Computed values

compound  space group  system  functional  remark  calculated bandgap [eV]  lab value
Hf<sub>3</sub>S<sub>5</sub>Te  No. 146  -  CAM-B3LYP  -  4.07  -
BaRu<sub>2</sub>As<sub>2</sub>  -  (101) surface slab, thickness: approx. 8 Å, indexing: ordered cell, substitution: Sb for outermost As  DFT (LDA)  -  0.00  -
Mg<sub>3</sub>WN<sub>3</sub> (001) surface  No. 63  film thickness 6.6 Å  r2SCAN+D3(BJ)-ATM+SOC  -  0.00  -
ordered Sn<sub>0.5</sub>Ge<sub>0.5</sub>S<sub>0.5</sub>Te<sub>0.5</sub>  No. 6  2D form, 2L  DFT-HSE06  -  0.49  -
Au3Ag2In  P-6m2  (11-20) surface, 7.4 Å film  HSE12s  -  0.00  -
NdAlH<sub>6</sub> (11-20) surface  No. 166  film thickness 15.7 Å  DFT-PBEsol  doubtful  0.30  -
ordered Ga<sub>0.5</sub>Al<sub>0.5</sub>N  -  (010) surface slab, thickness ≈ 8 Å, B substituted for the outermost Ga  DFT-HSE06  -  2.45  -
Ba<sub>2</sub>AuSe  No. 59  -  DFT-HSE06  -  0.00  -
SrScAgTe<sub>3</sub>  No. 63  -  r2SCANh  -  1.20  -
BaTiSe<sub>3</sub> (11-20) surface  No. 156  film thickness 9.0 Å  DFT-HSE06  -  1.51  bulk BaTiSe3 (P31c): band gap = 0.2 eV (lowest absorption edge in polarised infrared transmission)
RbLiZnO<sub>2</sub> (100) surface  No. 119  film thickness 7.0 Å  DFT-HSE06  -  3.12  -
SnPtSe4  C2/m  sheet, 1 layer  DFT-HSE06  -  1.58  -